HSEsol run on trigonal SnGeTi2O8 [P3], at 1.5 gigapascals finished: computed smallest direct gap = 5.440 eV
DFT (PBEsol) run on rhombohedral PbCdSeTe [R3m] (remark: doubtful: the gap is so narrow that the bands may be crossed or inverted) finished: computed smallest direct gap = 0.777 eV
DFT (PBEsol) run on GaAlO3 [R32] finished: computed smallest direct gap = 4.165 eV; vs experimental value: GaAlO3 (alloy, R-3c): band gap 6.45 eV (film, XPS energy-loss onset)
DFT (r2SCAN) run on tetragonal indium monoselenide (InSe) [I4/mcm], -3% strain applied along the [001] axis (remark: doubtful: the gap is so narrow that the bands may be crossed or inverted) finished: computed smallest direct gap = 0.129 eV; vs experimental value: unstrained InSe (layered): smallest direct gap 1.42 eV (optical)
HSE06@PBE run on W2MoS5Se, isolated sheet finished: computed smallest direct gap = 2.290 eV
DFT (PBEsol) run on tetragonal BST50 (BaSrTi2O6) [P4/mmm], lattice parameters set to BaSrHf2O6 values finished: computed smallest direct gap = 1.702 eV; vs experimental value: BaSrTi2O6 (alloy, Pm-3m): smallest direct gap 3.96 eV (film, optical transmittance)
GW (G0W0@PBEsol) run on trigonal ScGaAl2N4 [P3m1], (0001) biaxial strain, ε = -1.5% finished: computed smallest direct gap = 4.414 eV
B3LYP run on tetragonal PZT 50/50 (Pb2ZrTiO6) [P4mm] finished: computed smallest direct gap = 4.604 eV
hybrid DFT (HSE06) run on luzonite-type Ga0.75Al0.25As, at 2 gigapascals finished: computed smallest direct gap = 1.891 eV; vs experimental value: Ga0.75Al0.25As (alloy, F-43m): band gap 1.81 eV (film, 300 K, direct, reflectivity)
DFT (PBE) run on tungsten disulfide (WS2), isolated sheet, under an in-plane biaxial strain of -1% finished: computed smallest direct gap = 1.945 eV
HSE06@PBE run on trigonal ordered Ga0.5Al0.5N [P3m1], (0001) biaxial strain, ε = +1% finished: computed smallest direct gap = 4.107 eV
DFT (r2SCAN) run on rhombohedral ordered GaTe0.5Se0.5 [R3m], (0001) biaxial strain, ε = -1% finished: computed smallest direct gap = 0.874 eV; vs experimental value: GaTe0.5Se0.5 (alloy, monoclinic, C2/m): band gap 1.8 eV (nanostructure, photoluminescence)
HSE06@PBE run on rhombohedral ordered Mg0.5Zn0.5O [R-3m], (0001) biaxial strain, ε = +1% finished: computed smallest direct gap = 4.409 eV; vs experimental value: Mg0.5Zn0.5O (alloy, P63mc): band gap 4.5 eV (film)
HSE06@PBE run on cubic cesium hexabromoselenate (Cs2SeBr6) [Fm-3m], (001) biaxial strain, ε = +0.5% finished: computed smallest direct gap = 2.871 eV
HSE06@PBE run on quartz-type germania finished: computed smallest direct gap = 5.354 eV; vs experimental value: band gap 6.6 eV (hexagonal, quartz type)
GW (G0W0@PBE) run on zinc-blende CdTe [F-43m], +3% biaxial strain in the (111) plane finished: computed smallest direct gap = 1.089 eV; vs experimental value: unstrained CdTe (cubic, F-43m): band gap 1.44 eV (direct)
DFT-LDA run on KH3F4 [R-3c], +4.5% uniaxial strain along [1-100] (remark: doubtful: it relaxed to a cell whose proportions differ from the given one's by over 8%) finished: computed smallest direct gap = 7.385 eV
AM05 run on tetragonal Li4AsH [I4_1/a] finished: computed smallest direct gap = 1.393 eV
HSE06@PBE run on Mo4Se3S5 [Cm] finished: computed smallest direct gap = 1.799 eV
PBE+U run on trigonal Mg2CdZn3O6 [P3m1], (11-20) biaxial strain, ε = +2.4% finished: computed smallest direct gap = 1.585 eV
GW (G0W0@PBE) run on monoclinic PbMg5S3Se3 [Cm] finished: computed smallest direct gap = 3.514 eV
DFT (PBEsol) run on GeBiSbS4, sheet finished: computed smallest direct gap = 0.940 eV
HSE06@PBE run on thortveitite-type cadmium pyroarsenate finished: computed smallest direct gap = 4.036 eV
DFT (PBEsol) run on InAlCdO4 [R3m] finished: computed smallest direct gap = 1.086 eV
DFT (r2SCAN) run on rhombohedral ordered CdS0.5Se0.5 [R3m] finished: computed smallest direct gap = 1.177 eV
PBE0 run on trigonal SnPb2SeTe2 [P-3m1], +1.2% strain applied along the [11-20] axis finished: computed smallest direct gap = 1.067 eV
HSE03 run on tetragonal Ba2ZrTiO6 [P4mm], -1% strain applied along the [100] axis finished: computed smallest direct gap = 3.850 eV
WC run on Na3As-type sodium phosphide finished: computed smallest direct gap = 0.449 eV
DFT (PBEsol) run on Pb2AlTaO6 [P4/mmm], +1% biaxial strain in the (001) plane finished: computed smallest direct gap = 1.463 eV
r²SCANh+D4 run on Ag2GaAlS4 [I-4], +2.4% biaxial strain in the (001) plane, other dimensions held finished: computed smallest direct gap = 2.502 eV
DFT (PBE) run on orthorhombic TiWO5 [Pmma] finished: computed smallest direct gap = 0.706 eV
HSE06@PBE run on LuGa2AlS6 [R3] finished: computed smallest direct gap = 2.017 eV